Computed values

## rhombohedral Y<sub>2</sub>CrN (space group R-3m), -1.5% biaxial strain in the (0001) plane
LDA results
net magnetic moment: 0.94 μB/atom

## AgMnInTe3 (space group P1)
LDA+U results
net magnetic moment: 0.00 μB/atom

## hcp Co (space group P63/mmc)
AM05 results
net magnetic moment: 1.61 μB/atom
experimental value: saturation moment per atom = 1.71 μB (hcp)

## L12 VPd<sub>3</sub>, +2.25% uniaxial strain along [111]
PBEsol results
remark: not the ground state; doubtful
net magnetic moment: 0.30 μB/atom

## L12 NiPt<sub>3</sub>
TM results
remark: doubtful
net magnetic moment: 0.35 μB/atom

## Ruddlesden-Popper Sr<sub>3</sub>Fe<sub>2</sub>O<sub>6</sub>, +3% shear strain between [001] and [110]
HSE06 results
remark: not the ground state
net magnetic moment: 0.91 μB/atom

## orthorhombic MnCo<sub>2</sub>Pb<sub>3</sub> (space group Cmmm)
LDA results
net magnetic moment: 0.66 μB/atom

## monoclinic VF<sub>4</sub> (space group P2<sub>1</sub>/c)
HSE06 results
net magnetic moment: 0.20 μB/atom

## tetragonal Sc<sub>3</sub>TiIn<sub>4</sub> (space group I4/mmm)
r2SCAN results
net magnetic moment: 0.37 μB/atom

## fct CoPt
r2SCAN+SOC results
net magnetic moment: 1.20 μB/atom
experimental value: net moment = 1.2 μB/atom

## monoclinic BeMn<sub>4</sub>Se<sub>2</sub>Te<sub>3</sub> (space group Cm)
PBEsol results
remark: not the ground state
net magnetic moment: 1.97 μB/atom

## tetragonal Sc<sub>2</sub>CrAuC (space group P4/mmm), at 4 GPa
r2SCAN results
net magnetic moment: 0.48 μB/atom